Calculations on rock-salt YSe (space group Fm-3m) with DFT (r2SCAN) yield a cell volume per atom of 23.9 Å³ per atom. Measurements on YSe (Fm-3m) find a volume of 23.19 Å³/atom (diffraction).
Calculations on Sc₂Mo₂C₃ (space group P1̄, No. 2) with DFT (PBEsol) yield a cell volume per atom of 12.7 Å³ per atom.
With DFT (PBEsol), we obtain for GeSc₂Te₄ (space group I4̄m2, No. 119) a cell volume per atom of 27.9 Å³ per atom.
With DFT (PBEsol), we obtain for MgHg₃O₂S₂ (space group C2, No. 5) a cell volume per atom of 19.8 Å³ per atom.
Calculations on Sr₂NiCuP₂ (space group P6̄m2, No. 187) with DFT (r2SCAN) yield a cell volume per atom of 20.2 Å³ per atom.
With optB86b-vdW, we obtain for AgAlSeS (space group I2₁2₁2₁, No. 24) a cell volume per atom of 22.8 Å³ per atom.
Calculations on Ta3Se12I (space group P4/mnc) with DFT (PBEsol) yield a cell volume per atom of 26.2 Å³ per atom.
Calculations on Pd2Au5Hg2 (space group C2/m) with DFT (PBEsol) yield a cell volume per atom of 17.1 Å³ per atom.
With DFT (PBEsol), we obtain for Sr₃Ta₂O₈ (space group R3̄m, No. 166) a cell volume per atom of 15.6 Å³ per atom.
With rev-vdW-DF2, we obtain for Ni₂AsSe₂ (space group P6₃/mmc, No. 194) a cell volume per atom of 16.7 Å³ per atom.
Calculations on GdPd₂Si₂ (space group Fmmm, No. 69) with hybrid DFT (HSE06) yield a cell volume per atom of 17.2 Å³ per atom.
With PET-OMat-S (machine-learned potential), we obtain for Cd₂HgSe₂Te (space group Cm, No. 8) a cell volume per atom of 32.3 Å³ per atom.